Er2Te5O13 (P-1): calculated and measured properties

Volume
- measured: 15.19 Å³/atom (diffraction)
- calculated, r2SCAN+rVV10: 14.79 Å³/atom